{"formula": "MnAgK2Cl6", "sg": "C2/m", "xc": "r2SCAN+U+rVV10", "atomic volume [Å3/atom]": 24.6}
{"formula": "Sr2FeO3I", "sg": "P4/nmm", "xc": "r2SCAN+U+rVV10", "atomic volume [Å3/atom]": 18.4}
{"formula": "CrNiTe4", "sg": "P2/m", "xc": "r2SCAN+rVV10", "atomic volume [Å3/atom]": 24.6}
{"formula": "ZnIrRuTa", "sg": "F-43m", "xc": "DFT (r2SCAN)", "atomic volume [Å3/atom]": 14.6}
{"formula": "VNCl4", "sg": "P-1", "xc": "r2SCAN+U+rVV10", "atomic volume [Å3/atom]": 22.4}
{"formula": "C5H7I3N2", "sg": "P-1", "xc": "r2SCAN+rVV10", "atomic volume [Å3/atom]": 15.7, "experiment": "volume 15.87 Å³/atom (100 K, diffraction)"}
{"formula": "Zn7Pd2Hf3", "sg": "R-3m", "xc": "DFT (r2SCAN)", "atomic volume [Å3/atom]": 15.9}
{"formula": "Hf2K2O5", "sg": "Pnna", "xc": "DFT (r2SCAN)", "atomic volume [Å3/atom]": 15.0}